{"compound": "anti-B-sesquioxide-type Mg3N2", "space_group": "C2/m", "experiment": "Mg3N2 (Ia-3): band gap = 2.8 eV", "method": "HISS", "theoretical band gap [eV]": 3.48}